How well do first-principles methods describe AgIn5Se8 (P-42m)?

Lattice constant a
- calculated, DFT (PBEsol): 5.785 Å
- calculated, DFT (r2SCAN): 5.838 Å
- experiment: 5.773 Å (tetragonal P-42m, single crystal, 293 K, single-crystal XRD)
- experiment: 5.795 Å (polycrystal, powder X-ray diffraction)
- experiment: 5.793 Å (diffraction)

Lattice constant c
- calculated, DFT (PBEsol): 11.66 Å
- calculated, DFT (r2SCAN): 11.95 Å
- experiment: 11.623 Å (polycrystal, powder X-ray diffraction)
- experiment: 11.584 Å (tetragonal P-42m, single crystal, 293 K, single-crystal XRD)

Volume
- calculated, PET-OMAD-S+D3(BJ) (machine-learned potential): 26.32 Å³/atom
- calculated, DFT (r2SCAN): 29.11 Å³/atom
- calculated, DFT (PBE): 30.1 Å³/atom
- calculated, PET-MAD-S 1.6 (machine-learned potential): 28.99 Å³/atom
- calculated, WC: 27.79 Å³/atom
- calculated, r2SCAN+rVV10: 28.25 Å³/atom
- calculated, DFT (PBEsol): 27.69 Å³/atom
- calculated, rev-vdW-DF2: 28.62 Å³/atom
- experiment: 27.86 Å³/atom (diffraction)

Band gap
- calculated, DFT (PBEsol): 0.21 eV
- calculated, HISS: 1.52 eV
- calculated, rev-vdW-DF2: 0.14 eV
- calculated, DFT (r2SCAN): 0.66 eV
- calculated, DFT (PBE): 0.25 eV
- calculated, SCAN: 0.59 eV
- calculated, rVV10: 0.16 eV
- calculated, hybrid DFT (HSE06): 1.18 eV
- calculated, DD-r2SCANH with spin-orbit coupling: 1.40 eV
- calculated, AK13: 1.33 eV
- calculated, GW (G₀W₀@PBEsol): 0.89 eV
- calculated, G0W0 with spin-orbit coupling: 1.35 eV
- calculated, PBE0: 1.76 eV
- calculated, r2SCAN+rVV10: 0.64 eV
- experiment: 1.1 eV (polycrystal, UV-vis absorption edge)